hybrid DFT (HSE06) predicts that GeSiP2 in P3m1 (at 0.5 GPa) has a theoretical bandgap energy of 1.44 eV.
DFT (PBE) gives CsNiFeAs2 in I-4m2 a theoretical bandgap energy of 0.00 eV.
PBE0 gives titanium dioxide-B a theoretical bandgap energy of 5.14 eV. In the lab, it shows a band gap of 3.0 eV (TiO2 (B), n-type).
HSE06@PBE gives zinc blende Si$_{0.5}$Ge$_{0.5}$ a theoretical bandgap energy of 1.08 eV. As measured, Si0.5Ge0.5 (alloy, amorphous) has an optical gap of 1.43 eV (film, hydrogenated a-Si,Ge:H, about 50 at.% Ge, magnetron sputtered, Tauc plot).
HSEsol predicts that a sheet of Hf4ZrSe10 (+4.8% biaxial strain in its plane) has a theoretical bandgap energy of 1.79 eV.
DFT (r2SCAN) gives IrNiCu2 in Cm a theoretical bandgap energy of 0.00 eV.
DFT (PBE) predicts that trigonal WCrS$_{2}$Se$_{2}$ in P3m1 (-3% biaxial (0001) strain at constant perpendicular cell length) has a theoretical bandgap energy of 0.45 eV.
DFT (r2SCAN) gives CaSnTi2O6 in Amm2 a theoretical bandgap energy of 2.13 eV.
DFT (PBEsol) predicts that tetragonal barium indium tantalate in P4/mmm has a theoretical bandgap energy of 0.62 eV.
DFT (PBE) predicts that trigonal In$_{2}$GaSbAs$_{2}$ in P3m1 (-0.8% [0001] uniaxial strain) has a theoretical bandgap energy of 0.00 eV.
SCAN predicts that InAlAsN in Pmm2 has a theoretical bandgap energy of 0.00 eV.
HSE06@PBE gives trigonal ordered InSe$_{0.625}$S$_{0.375}$ in P3m1 a theoretical bandgap energy of 0.97 eV.
HSE06@PBE predicts that trigonal ordered In$_{0.25}$Ga$_{0.75}$Te$_{0.5}$Se$_{0.5}$ in P3m1 (remark: doubtful: the step to a band edge, which was taken from another method's bands, may not hold here) has a theoretical bandgap energy of 0.00 eV.
DFT (LDA) gives rock salt indium nitride (remark: doubtful: so small a gap may close between the k-points) a theoretical bandgap energy of 0.03 eV. Measurements on InN (P63mc) find a band gap of 0.7 eV (photoluminescence).
hybrid DFT (HSE06) predicts that tetragonal ordered InP$_{0.5}$As$_{0.5}$ in P$\bar{4}$m2 (+1% [001] uniaxial strain) has a theoretical bandgap energy of 0.67 eV.
DFT (PBEsol) predicts that Cs2CuScCl6 in P-3m1 has a theoretical bandgap energy of 1.75 eV.
hybrid DFT (HSE06) predicts that orthorhombic ordered K$_{0.5}$Rb$_{1.5}$NiO$_{2}$ in Amm2 (+2.4% biaxial (001) strain at constant perpendicular cell length) has a theoretical bandgap energy of 3.88 eV.
DFT (PBE) predicts that monoclinic rhodium silicide in P2$_{1}$/c (biaxial ε$_{∥}$ = -0.5%, (100) plane) has a theoretical bandgap energy of 0.00 eV.
HSE06@PBE predicts that tetragonal LaLuAl$_{2}$O$_{6}$ in I$\bar{4}$2m has a theoretical bandgap energy of 5.64 eV.
HSEsol gives scheelite-type SrMoO4 in I41/a (+3% shear strain between [001] and [110]) a theoretical bandgap energy of 5.14 eV.
DFT (PBE) gives hexagonal NbCrSi in P$\bar{6}$2m (-0.8% [11$\bar{2}$0] uniaxial strain) a theoretical bandgap energy of 0.00 eV.
rev-vdW-DF2 gives trigonal VSnS$_{4}$ in P$\bar{3}$m1 a theoretical bandgap energy of 0.00 eV.
DFT (PBEsol) predicts that Cs2Cu2TiSe4 in P42/mcm has a theoretical bandgap energy of 1.31 eV.
DFT (LDA) predicts that CdSnGe2O7 in C2 (-2% uniaxial strain along [100]) has a theoretical bandgap energy of 1.81 eV.